According to r2SCAN meta-GGA, NiRhPt4Al6 (I4/mmm, tetragonal) has a lowest q = 0 optical phonon frequency ν_opt (minus sign if imaginary) of 51.60 cm-1. According to DFT-LDA, In3Sb2 (P-3m1, trigonal) has an average volume per atom of 29.2 Å^3/atom. According to DFT (PBEsol), BeCd2S3 (P3m1, trigonal) has a static relative permittivity of 10.0. At the PET-OMAD-S (machine-learned potential) level, Mo2RhNi (Pmmm, orthorhombic) shows a B0 of 251 GPa. According to DFT (PBEsol), TiIrRhAl6 (P4mm) has a lowest q = 0 optical phonon frequency ν_opt (minus sign if imaginary) of 91.23 cm-1. At the SevenNet-0 (machine-learned potential) level, CaMg3Zn (I4mm, tetragonal) (remark: doubtful: the cell is unstable against strain in DFT) shows an elastic stiffness constant C44 of 16.91 GPa and a polycrystalline Poisson's ratio ν (Hill average) of 0.396. According to HSE06 hybrid DFT, ZnIn2SiN4 (I-42m, tetragonal) (lattice fixed to that of ZnIn2GeN4) has a lowest q = 0 optical phonon frequency ν_opt (minus sign if imaginary) of 143.0 cm-1. According to r2SCAN meta-GGA, Sr2OTe (P4/nmm, tetragonal) has a mass density of 4.858 g/cm^3, a mean NN distance of 2.656 angstrom, a lattice parameter along the a axis of 4.783 angstrom, a lattice parameter c of 9.528 angstrom and a first-shell ⟨d⟩ at the Sr site of 2.485 angstrom. According to HSE06 hybrid DFT, InAl2PAs2 (P3m1) (+2% uniaxial strain along [0001], other dimensions held) has a theoretical minimum direct band gap of 1.562 eV. According to DD-r2SCANH, BiSeCl (P2_1/m, monoclinic) has a theoretical energy band gap of 1.84 eV. According to r2SCAN meta-GGA, ScAgS2 (R-3m, rhombohedral) has a hole eff. mass (directional harmonic avg.) of 0.474 m_0. According to r2SCAN+D3(BJ), monoclinic Cu2GeS3 has a theoretical minimum direct band gap of 0.500 eV. When it is measured, the band gap is 1.59 eV (exciton photoluminescence). According to N12, CaRh3InGe (P-6m2) has an average DOS within approximately ±0.2 eV of the Fermi level of 0.566 states/eV per atom. At the DFT-LDA level, Al4NAs3 (Pmm2, orthorhombic) shows an average volume per atom of 18.5 Å^3/atom. According to HSE06 hybrid DFT, ZrAl3-type Pd3In (I4/mmm, tetragonal) (biaxially strained by +2% in the (100) plane) has an average DOS within approximately ±0.2 eV of the Fermi level of 0.154 states/eV per atom, a strain-induced change in total energy of 7.061 meV/atom and a mean in-plane stress σ∥ (positive = tensile) of 3.300 GPa. At the MACE-MPA-0 (machine-learned potential) level, ordered Mg0.5Cd0.5S (P3m1, trigonal) shows a ΔHf of -1.03 eV/atom.